{"compound": "B6As5Sb", "space_group": "Cm", "method": "HSE12s", "calculated band gap [eV]": 1.45}
{"compound": "Ba3SSe2", "space_group": "Immm", "system": "+4.5% shear deformation between [001] and [100]", "method": "DFT-HSE06", "calculated band gap [eV]": 2.84}
{"compound": "Ge3O4", "space_group": "Pbam", "system": "+2.25% shear deformation between [100] and [010]", "method": "DFT-HSE06", "calculated band gap [eV]": 2.26}
{"compound": "Ag2SrGeS2Se2", "space_group": "P1", "system": "(010)-plane biaxial strain: -3%, cell clamped out of plane", "method": "GW (G0W0 from HSE06)", "calculated band gap [eV]": 1.29}
{"compound": "infinite-layer NiLaO2", "method": "HISS", "calculated band gap [eV]": 0.00}
{"compound": "Al2ZnO4 spinel", "space_group": "Fd-3m", "method": "r2SCANh", "calculated band gap [eV]": 5.69}
{"compound": "tetragonal Mo5Si3", "system": "under uniaxial strain of +1.5% in the [110] direction", "method": "DFT-r2SCAN", "calculated band gap [eV]": 0.00, "expt.": "unstrained Mo5Si3 (I4/mcm): band gap = 0 eV (metallic, no gap)"}
{"compound": "WNbSe4", "space_group": "Cm", "method": "r2SCAN+rVV10", "calculated band gap [eV]": 0.00}
{"compound": "GaInLa", "space_group": "P6_3/mmc", "system": "in the LaHgGa lattice", "method": "DFT-r2SCAN", "calculated band gap [eV]": 0.00}
{"compound": "NbMo2CrN2", "space_group": "P4mm", "system": "+2% biaxial strain in the (001) plane", "method": "DFT-HSE06", "remark": "doubtful", "calculated band gap [eV]": 0.00}
{"compound": "tetradymite-type Sb2SeTe2", "system": "-1% (11-20) biaxial strain", "method": "HSEsol", "calculated band gap [eV]": 0.16, "expt.": "unstrained Sb2SeTe2 (R-3m): band gap = 0.34 eV (296 K, optical transmission)"}
{"compound": "H3GaNF3", "space_group": "Aem2", "system": "+0.75% (010) biaxial strain", "method": "HSE06@PBE", "calculated band gap [eV]": 7.52}
{"compound": "GaWP", "space_group": "C2", "system": "+4.5% (001) biaxial strain", "method": "LDA (VWN)", "calculated band gap [eV]": 0.00}
{"compound": "GaInAl2Se2S2", "space_group": "P1", "method": "r2SCANh", "calculated band gap [eV]": 2.32}
{"compound": "BiTi2Nb2Sb", "space_group": "I4mm", "method": "DFT-r2SCAN", "calculated band gap [eV]": 0.00}
{"compound": "YSe", "space_group": "F-43m", "method": "SCAN", "calculated band gap [eV]": 0.00, "expt.": "YSe (Fm-3m): band gap = 0 eV (a metal, no gap)"}
{"compound": "Fe4PtZr5", "space_group": "P4/mmm", "system": "spin-polarized, FM", "method": "DFT-r2SCAN", "calculated band gap [eV]": 0.00}
{"compound": "ZrAg2Sr2Se4S", "space_group": "Cm", "method": "GW (G0W0 from r2SCAN)", "calculated band gap [eV]": 1.08}
{"compound": "BiHg4Ca2Ba2Sb3", "space_group": "Cm", "method": "DFT-r2SCAN", "calculated band gap [eV]": 0.00}
{"compound": "BiCuAg", "space_group": "I4/mmm", "method": "WC", "calculated band gap [eV]": 0.00}
{"compound": "SrPbHf2O6", "space_group": "Imm2", "system": "-0.75% biaxial strain in the (100) plane", "method": "r2SCAN+rVV10", "calculated band gap [eV]": 3.99}
{"compound": "In2AgF7", "space_group": "R-3m", "system": "under uniaxial strain of -2.25% in the [0001] direction", "method": "DFT-HSE06", "remark": "doubtful: two programs disagree under PBEsol", "calculated band gap [eV]": 2.71}
{"compound": "Bi3Sc4S", "space_group": "Cmmm", "method": "DFT-HSE06", "calculated band gap [eV]": 0.00}
{"compound": "In2K3Br5", "space_group": "I4/mmm", "system": "-1.2% (100) biaxial strain", "method": "DFT-r2SCAN", "calculated band gap [eV]": 1.94}